We ran PET-OMat-S (machine-learned potential) on rhombohedral Au3K3Sb2 in R-3m (+1.5% [0001] uniaxial strain, lateral dimensions fixed) and found that its energy relative to the unstrained cell is 0.800 meV/atom and its uniaxial stress, positive in tension is 0.519 GPa.
We ran rev-vdW-DF2 on alpha-SnSe in Pnma and found that its volume is 27 Å³ per atom. When SnSe (Fm-3m) is measured, the volume is 27.27 Å³/atom (diffraction).
We ran HSE06 on a 2D sheet of TiHf3Se8 (uniaxial strain of +1% in the sheet plane, transverse to the shortest primitive vector, no Poisson relaxation) and found that its ionization potential is 6.0 eV.
When Bi3InS3Se3 in R3m (-1% biaxial strain in the (001) plane) is calculated with PBE0, the calculated smallest direct gap is 1.650 eV.
We ran TPSS on orthorhombic Zr2SiAs in Pmn2_1 and found that its calculated band gap is 0.0 eV.
When tetragonal FeCaF4 in I4/mcm is calculated with PBE+U, the volume is 13 Å³ per atom.
We ran LDA on HgZnS2 in R-3m and found that its density of states within about 0.2 eV of the Fermi level is 0.309 states/eV per atom and its mean Fermi velocity is 4.778 10⁵ m/s.
We ran PET-OMat-S (machine-learned potential) on monoclinic NiRu3GeSi3 in Pm (remark: without LO-TO splitting) and found that its highest zone-center phonon frequency is 428 cm⁻¹.